Computed values

[GGA-PBEsol] Al8 Cr4 Th1 (No. 139), neutral aluminum-site vacancy (V_Al) (12-fold site), 26-atom supercell: density of states within about 0.4 eV of the Fermi energy = 0.833 states/eV per atom, degree of spin polarisation around EF = -7.20 %, cell spin magnetic moment = 4.391 μ_B, maximum atom-resolved spin moment = 1.027 μ_B
[PBE0@PBE] aluminium nitride(10-10) surface, t_film = 5.4 Å: calculated band-gap energy = 4.53 eV [measured: bulk AlN (2H, P63mc): band gap = 6.2 eV (direct)]
[PBE0@PBE] Hf1 O4 Sn1(110) surface (No. 109), t_film = 4.8 Å: calculated band-gap energy = 4.83 eV
[DFT-LDA] Ti2Mo3 (C2/m), (100) surface, 19.0 Å film (remark: doubtful: it includes the strain energy of another functional's geometry): E_surf = 2.59 J/m^2
[DFT-LDA] ordered Hf0.75Zr0.25S2 (No. 164), two-dimensional structure, 1 ML: ionisation energy = 6.50 eV
[GGA-PBE] Mo1 N2 Zr1(11-20) surface (No. 187), t_film = 6.0 Å: E_vac − EF = 3.65 eV
[r²SCAN] Hf2InC MAX phase (P63/mmc), P substituting for C, 1 in 8: density of states within about 0.4 eV of the Fermi energy = 0.283 states/eV per atom
[PBE+D3(BJ)] rhombohedral Sb2Se3 (R-3m): a-axis lattice constant = 4.027 angstrom, c lattice constant = 28.03 angstrom [measured: Sb2Se3 (R-3m): a = 4.02 Å (film, 15 nm, RHEED)]